Zn3PbHg2S6 (P1)
functional: TASK
theoretical lowest direct bandgap: 2.182 eV

CuSbS2 (Pnma), at 3 GPa
functional: evGW@r2SCAN
theoretical lowest direct bandgap: 1.506 eV
median photon energy of the optical transitions: 3.769 eV
experimental value: CuSbS2 (orthorhombic chalcostibite, Pnma) at ambient pressure: smallest direct gap = 1.41 eV (powder, UV-VIS-NIR diffuse reflectance)

BaSb3 (P21/c)
functional: GW (G0W0 from r2SCAN)
theoretical lowest direct bandgap: 1.150 eV

C6H17AsN2O5 (P-1)
functional: HSE06+D3
theoretical lowest direct bandgap: 5.579 eV

AgNaIn2Te4 (I-4)
functional: r2SCAN0
theoretical lowest direct bandgap: 2.259 eV

C18H12N6NiS4 (P-1), at 2 GPa
functional: HSE06+D3(BJ)
theoretical lowest direct bandgap: 2.090 eV

RbHg2ScTe4 (I222)
functional: HSE06
theoretical lowest direct bandgap: 2.373 eV
harmonic mean of the directional hole effective masses: 1.359 mₑ

Mg2Pb2SnSe5 (I4/mmm)
functional: PBEsol
remark: doubtful: the gap is so narrow that the bands may be crossed or inverted
theoretical lowest direct bandgap: 0.109 eV

CH4N2Se (Pmc21)
functional: HISS
theoretical lowest direct bandgap: 4.465 eV
harmonic mean of the directional hole effective masses: 1.099 mₑ

scheelite-type CaMoO4, +6.75% shear strain between [110] and [001]
functional: HSE06
theoretical lowest direct bandgap: 5.037 eV
total energy per atom referenced to zero strain: 6.360 meV/atom
shear stress: 2.259 GPa
experimental value: unstrained CaMoO4 (I41/a): band gap = 3.87 eV (powder, optical band gap)

bcc SF6, at 8 GPa
functional: HSE06+D3
theoretical lowest direct bandgap: 9.608 eV

Sr2MgH6 (P-3m1), +1% uniaxial strain along [11-20]
functional: DD-PBE0
theoretical lowest direct bandgap: 4.478 eV

KSbSeTe (R3m)
functional: MN12-SX
theoretical lowest direct bandgap: 1.860 eV

Ba3SrNb2O9 (P-3m1)
functional: MGGAC
theoretical lowest direct bandgap: 3.661 eV

Cu4Al2InBS8 (C2), +0.5% biaxial strain in the (001) plane
functional: DD-r2SCANH
theoretical lowest direct bandgap: 2.723 eV

C9H5N (P-1), at 1.5 GPa
functional: HSE06+D3(BJ)
theoretical lowest direct bandgap: 3.778 eV

MgCdHgTe3 (C222_1)
functional: PBEsol
theoretical lowest direct bandgap: 0.628 eV

InAl2BSb4 (P-4m2), on the lattice of InGa2BSb4
functional: r2SCAN
remark: doubtful: the gap is so narrow that the bands may be crossed or inverted
theoretical lowest direct bandgap: 0.089 eV

SnCd3S4 (Pm)
functional: B3LYP
theoretical lowest direct bandgap: 2.647 eV
median photon energy of the optical transitions: 6.145 eV

NaMnPO5 (P-1)
functional: GW (G0W0 from HSE06)
theoretical lowest direct bandgap: 3.112 eV

Rb2Ag2HfSe4 (C222)
functional: GW (G0W0 from HSE06)
theoretical lowest direct bandgap: 3.480 eV

Cd3BeTe4 (R3m)
functional: HSE06
theoretical lowest direct bandgap: 1.842 eV

TeS (P1)
functional: r2SCAN
remark: doubtful: it relaxed to a cell whose proportions differ from the given one's by over 8%
theoretical lowest direct bandgap: 1.404 eV

BaCa2InO4F (I4/mcm)
functional: HSE06
theoretical lowest direct bandgap: 4.855 eV

Ba2TiOS3 (Immm)
functional: rSCAN
theoretical lowest direct bandgap: 1.034 eV

CuC2N3 (Cmcm), +3.6% shear strain between [001] and [100]
functional: rev-vdW-DF2
theoretical lowest direct bandgap: 2.361 eV

Y3Sc3Al2N8 (R3m), +1.5% uniaxial strain along [1-100]
functional: HSE06
theoretical lowest direct bandgap: 1.831 eV
total energy per atom referenced to zero strain: 2.213 meV/atom
applied uniaxial stress (σ > 0 for tension): 3.957 GPa

Hg3Zn3Se5Te (P3m1)
functional: HSE06
theoretical lowest direct bandgap: 0.631 eV

Sr4TaNbN2O6 (Amm2)
functional: HSE06
theoretical lowest direct bandgap: 1.891 eV
median photon energy of the optical transitions: 8.533 eV

AlGa3PAs2Sb (P1)
functional: vdW-DF-C09
theoretical lowest direct bandgap: 0.717 eV

PbSn5Te6 (C2/m)
functional: r2SCAN+rVV10
theoretical lowest direct bandgap: 0.226 eV

Na3InCl6 (R3), at 1 GPa
functional: HSE06
theoretical lowest direct bandgap: 5.226 eV